Simulation summary

Ni2P2O7 (space group Fdd2, orthorhombic) by a learned potential, on a structure that the potential relaxed and DFT didn't => volume of the MLFF-optimized structure without DFT optimization 10.53 A^3/atom, energy of formation ΔE_f from a machine-learned interatomic potential at the geometry optimized with that potential rather than DFT -2.122 eV/atom, MLP-predicted formation energy with respect to competing phases for a structure relaxed by the MLP only, without DFT 25 meV/atom; vs expt.: Ni2P2O7 (P21/c): volume = 10.42 Å³/atom (diffraction)
VMoO5F (space group Pm, monoclinic) by a learned potential, on a structure that the potential relaxed and DFT didn't => volume of the MLFF-optimized structure without DFT optimization 12.15 A^3/atom, energy of formation ΔE_f from a machine-learned interatomic potential at the geometry optimized with that potential rather than DFT -2.202 eV/atom, MLP-predicted formation energy with respect to competing phases for a structure relaxed by the MLP only, without DFT 20 meV/atom